Calculated properties

compound  space group  system  method  remark  result  measured
tetragonal HfNbRh₆  P4/mmm, No. 123  -  r2SCAN  -  volume 14.7 Å³ per atom  -
monoclinic Cu₂SiS₃  Cc, No. 9  -  PBEsol+D3(BJ)  -  calculated smallest direct gap 1.204 eV  band gap = 2.56 eV (powder)
triclinic TiTeSe₂S₂  P-1, No. 2  +3.6% biaxial strain in the (100) plane  rVV10  -  lowest optical phonon at the zone centre (negative if imaginary) -114.8 cm⁻¹  -
monoclinic AsPTe₃  Cm, No. 8  -  HSE06+D3(BJ)  doubtful  hole mass (harmonic mean over directions) 0.122 m_e  -
tetragonal LaNiO₂  P4/mmm, No. 123  -2.4% biaxial strain in the (001) plane  LDA+U  doubtful  lowest optical phonon at the zone centre (negative if imaginary) 67.75 cm⁻¹  -
hexagonal CsMgBr₃  P6₃/mmc, No. 194  -  r2SCAN  -  lowest optical phonon at the zone centre (negative if imaginary) 33.20 cm⁻¹; mean lattice thermal conductivity at 300 K 0.839 W/(m K); lattice thermal conductivity across the c axis at 300 K 0.338 W/(m K); lattice thermal conductivity along the c axis at 300 K 1.842 W/(m K); mean lattice thermal conductivity at 300 K with a single isotope of each element 0.847 W/(m K)  -
ScIn3Se6  R3  -  PBEsol  -  bulk modulus 67 GPa  -
trigonal SnGe₂  P-3m1, No. 164  +0.5% biaxial strain in the (0001) plane  LDA  -  volume 25.7 Å³ per atom  -
Mn2GeS4  I-42m  -  PBEsol  -  lattice constant a 5.263 Å; lattice constant c 10.39 Å; density 3.586 g/cm³; mean distance to the nearest neighbour 2.262 Å  Mn2GeS4 (orthorhombic, Pnma): density = 3.56 g/cm³ (experimental)
Mg2La2Pd  I4/mmm  +1.5% biaxial strain in the (001) plane  r2SCAN  -  strain normal to the (001) plane -1.579 %  -
orthorhombic Ba₂TiPbO₆  Amm2, No. 38  -  AM05  doubtful: it includes the strain energy of another functional's geometry  formation energy -2.44 eV per atom  -
tetragonal K₂CdGeO₄  I-4, No. 82  -  PBEsol  -  electron effective mass 0.39 electron masses  -
rhombohedral ScMnFe₃Co  R3m, No. 160  -  r²SCAN+rVV10  -  density of states within about 0.4 eV of the Fermi level 0.812 states/eV per atom; spin polarisation near the Fermi level -52.45 %; largest spin moment on one atom 3.731 μB; energy of mixing from ScMnFe4 and ScMnCo4 in the F-43m structure -66.50 meV/atom  -
SrSc2O4  Ama2  +1% biaxial strain in the (010) plane  r2SCAN  -  energy relative to the unstrained cell 1.062 meV/atom; mean in-plane stress, positive in tension 0.996 GPa  -
tetragonal BaAuZn₂Sn  I4mm, No. 107  -  HSE06  -  density of states within about 0.2 eV of the Fermi level 0.326 states/eV per atom  -
half-Heusler ZrPtSn  -  +1.5% uniaxial strain along [001]  r2SCAN  -  volume 21.8 Å³ per atom  -